ordered Sc0.5In0.25Al0.25N [Pmmm], at a pressure of 15 GPa
functional: DFT-PBEsol
remark: without LO-TO splitting
highest zone-center phonon frequency: 700 cm⁻¹

HfMn [Pm-3m]
functional: MACE-MPA-0 (machine-learned potential)
remark: without LO-TO splitting
highest zone-center phonon frequency: 168 cm⁻¹

GaAlSb2 [R3m]
functional: vdW-DF
remark: without LO-TO splitting
highest zone-center phonon frequency: 299 cm⁻¹

LaCu2 [P6/mmm]
functional: DFT-PBE
remark: without LO-TO splitting
highest zone-center phonon frequency: 177 cm⁻¹

Bi3Sb [R3m], +1.5% biaxial strain parallel to (0001)
functional: DFT-PBEsol
remark: without LO-TO splitting
highest zone-center phonon frequency: 124 cm⁻¹

rock-salt ScS, -0.75% biaxial strain parallel to (110)
functional: DFT-PBEsol
remark: without LO-TO splitting
highest zone-center phonon frequency: 341 cm⁻¹

SrSi2 [P6/mmm]
functional: DFT-r2SCAN
remark: without LO-TO splitting
highest zone-center phonon frequency: 412 cm⁻¹

TaRu3 [Pm-3m]
functional: DFT-PBE
remark: without LO-TO splitting
highest zone-center phonon frequency: 197 cm⁻¹

GeSi9 [I-4]
functional: MACE-MPA-0 (machine-learned potential)
remark: without LO-TO splitting
highest zone-center phonon frequency: 414 cm⁻¹

BN [F-43m], +3% uniaxial strain along [111], other dimensions held
functional: DFT (LDA)
remark: without LO-TO splitting
highest zone-center phonon frequency: 1067 cm⁻¹
expt.: unstrained BN (zinc blende, F-43m): highest zone-centre phonon 1055 cm⁻¹ (UV Raman)

PbCaZrNbO6 [F-43m]
functional: SevenNet-0 (machine-learned potential)
remark: without LO-TO splitting
highest zone-center phonon frequency: 758 cm⁻¹

Ta6PtAl [Pm-3]
functional: PET-OMat-S (machine-learned potential)
remark: without LO-TO splitting
highest zone-center phonon frequency: 284 cm⁻¹